| Compound | Space group | System | Method | Remark | Result | lab value |
|---|---|---|---|---|---|---|
| W3S5Te | - | sheet | DFT-PBEsol | - | directionally averaged hole effective mass (harmonic mean) 0.466 mₑ | - |
| Cd5Hg3Te8 | Cm | - | Stillinger-Weber (force field) | - | lowest Γ-point phonon frequency excluding acoustic modes (imaginary reported as negative) 30.94 cm-1 | - |
| Ni1 O3 Sb1 | R3, #146 | - | MACE-MPA-0 (machine-learned potential) | - | mean atomic volume 12.2 Å³/atom | - |
| Sb2 Te3 | - | 2D form | PBE+D3 | - | electron affinity 4.30 eV | - |
| Co3 Ga16 Ho4 | P4/mmm, #123 | - | DFT-PBE | - | mean atomic volume 17.5 Å³/atom | - |
| Mo2 Nb1 Se8 W1 | Pmm2, #25 | biaxially strained by -1.6% in the (010) plane | GFN1-xTB (tight binding) | - | mean density of states in a window of roughly ±0.4 eV centred on E$_F$ 0.304 states/eV per atom; E$_{strain}$ 4.722 meV/atom; average in-plane stress (tensile positive) -2.621 GPa | - |
| Hf1 O6 Sr2 Ti1 | Amm2, #38 | biaxially strained by -0.75% in the (001) plane | DFT-r2SCAN | doubtful | directionally averaged hole effective mass (harmonic mean) 1.300 mₑ | - |
| Cs3Ca2Cl7 | I4/mmm | - | DFT (LDA) | - | electron band mass 0.40 mₑ | - |
| Hf1 Nb2 Si4 Zr1 | Pmmm, #47 | 9 GPa | DFT-PBE | - | mean density of states in a window of roughly ±0.2 eV centred on E$_F$ 0.487 states/eV per atom | - |
| BaCaLaAsO6 | F-43m | - | DFT-PBE | - | mean atomic volume 14.8 Å³/atom | - |
| Hf2 N5 Ti3 | Immm, #71 | - | CHGNet 0.3.0 (machine-learned potential) | - | mean atomic volume 10.5 Å³/atom | - |
| In2 La1 O6 Y1 | P3m1, #156 | 6 GPa | DFT-r2SCAN | - | electron band mass 0.36 mₑ | - |
| C40 MoSi$_2$ | - | - | LDA (VWN) | doubtful: the gap is so narrow that the bands may be crossed or inverted | calculated E$_g$ (direct) 0.479 eV | - |
| Ag2 C1 O3 | P2$_1$/m, #11 | biaxially strained by +4.5% in the (100) plane | DFT-r2SCAN | without LO-TO splitting | top zone-centre optical mode 1488 cm-1 | - |
| C1 Hf1 N2 Ti2 | P3m1, #156 | - | DFT-PBEsol | - | mean density of states in a window of roughly ±0.2 eV centred on E$_F$ 0.351 states/eV per atom | - |
| V3Co | Pm-3n | - | DFT-PBEsol | doubtful | mean density of states in a window of roughly ±0.2 eV centred on E$_F$ 0.763 states/eV per atom | - |
| CsTlNb2O7 | P4/mmm | - | DFT-PBE | doubtful | mean density of states in a window of roughly ±0.4 eV centred on E$_F$ 0.282 states/eV per atom | - |
| β-CsCl | - | - | PBE+D3(BJ) | - | E$_{form}$ -2.37 eV/atom | CsCl (Pm-3m): formation enthalpy -103.5 kcal/mol, or -2.244 eV/atom (298.15 K) |
| Al2 As3 Ga2 P1 | Amm2, #38 | - | GFN1-xTB (tight binding) | - | mean atomic volume 22.5 Å³/atom | - |
| Cl2 Mo1 P2 Re1 | Cm, #8 | biaxially strained by -4.5% in the (100) plane | PBE+D3(BJ) | - | longest Mo bond length in the first coordination shell 2.482 Å; strain component in the direction normal to (100) 3.431 % | - |
| Si-XII | - | under uniaxial strain of +0.5% in the [0001] direction | DFT-PBE | - | E$_{strain}$ 0.168 meV/atom; uniaxial stress (tension positive) 0.603 GPa | - |
| Ga4 P1 Sb3 | P$\bar{4}$3m, #215 | - | DFT-PBE | - | mean atomic volume 27.4 Å³/atom | - |
| H4 Hf1 V2 | I4$_1$/a, #88 | +2% biaxial strain in (100), no Poisson relaxation | DFT-PBE | - | mean density of states in a window of roughly ±0.4 eV centred on E$_F$ 0.509 states/eV per atom; average in-plane stress (tensile positive) 6.947 GPa | - |
| Na2 Nb1 O6 Ta1 | R3, #146 | biaxially strained by +1% in the (0001) plane | DFT-PBE | - | calculated E$_g$ (direct) 2.720 eV | - |
| ScInN2 | P4/mmm | -0.5% uniaxial strain along [001] | DFT-PBEsol | - | mean atomic volume 12.1 Å³/atom | - |
| Cd1 F8 Mg3 | Cmmm, #65 | under uniaxial strain of +4.5% in the [100] direction | rSCAN | - | calculated E$_{gap}$ 5.63 eV | - |
| Bi1 Li2 Nb1 O6 | R3, #146 | biaxially strained by +1% in the (0001) plane | DFT-PBEsol | - | E$_{strain}$ 0.863 meV/atom; average in-plane stress (tensile positive) 1.605 GPa | - |
| SnSi3C2Ge2 | Cm | - | PET-MAD-S 1.6 (machine-learned potential) | doubtful: it relaxed to a cell whose proportions differ from the given one's by over 8% | incompressibility 110 GPa | - |
| CsCl-type OsZr | - | - | DFT-PBEsol | - | mean atomic volume 17.0 Å³/atom | volume 17.37 Å³/atom (diffraction) |
| SrLaGaO4 | I4mm | +1% uniaxial strain along [110] | PET-OMAD-S+D3(BJ) (machine-learned potential) | - | mean atomic volume 13.1 Å³/atom | - |
| zinc-blende GaSb | F-43m | -3% biaxial strain in the (111) plane | CHGNet 0.3.0+D3(BJ) (machine-learned potential) | - | lowest Γ-point phonon frequency excluding acoustic modes (imaginary reported as negative) 133.9 cm-1 | - |
| C1 Hf1 Li4 O6 | C2, #5 | - | DFT-r2SCAN | doubtful | directionally averaged hole effective mass (harmonic mean) 2.320 mₑ | - |